- In7Te10 (space group R32): MACE-MPA-0 (machine-learned potential) volume 39.5 Å³/atom [observed: volume 35.52 Å³/atom (diffraction)]